First-principles data

Formula & Space group & System & Method & Remark & Highest Γ-point phonon frequency [1/cm] & experiment \\
\hline
LaIrSi & P4/nmm, #129 & - & PBEsol & without LO-TO splitting & 368 & - \\
Zr2PtPdSi2 & P-6m2, #187 & - & PET-OMAD-S (machine-learned potential) & without LO-TO splitting & 381 & - \\
TiVInC & P-6m2, #187 & - & PBEsol & without LO-TO splitting & 678 & - \\
NbRh3 & Pm-3m & - & HSE06 & without LO-TO splitting & 234 & - \\
Na6OS2 & P-3m1, #164 & - & r²SCAN & without LO-TO splitting & 414 & - \\
Ta2Ge & I4/mmm, #139 & at the lattice parameters of Ta2Sn & r²SCAN & without LO-TO splitting & 149 & - \\
Fe2CoGe & P4/mmm, #123 & +0.5% (100) biaxial strain & PET-OMat-S (machine-learned potential) & without LO-TO splitting & 275 & - \\
Mg2SiO4 & Cmc2_1, #36 & at 10 GPa & PBEsol & without LO-TO splitting & 918 & Mg2SiO4 (Fd-3m) at ambient pressure: highest zone-centre phonon = 834 cm⁻¹ (Raman) \\
Ba2SrS3 & P-3m1 & - & PBEsol & without LO-TO splitting & 245 & - \\
Ag2POF5 & Imm2, #44 & - & PBEsol & without LO-TO splitting & 902 & - \\
ordered Ta0.5Nb0.5W0.5Mo0.5 & I4/mmm, #139 & -1.5% biaxial strain in (001), no Poisson relaxation & HSE06 & without LO-TO splitting & 270 & - \\
NiAgCu3 & R3m, #160 & - & MACE-MPA-0 (machine-learned potential) & without LO-TO splitting & 239 & - \\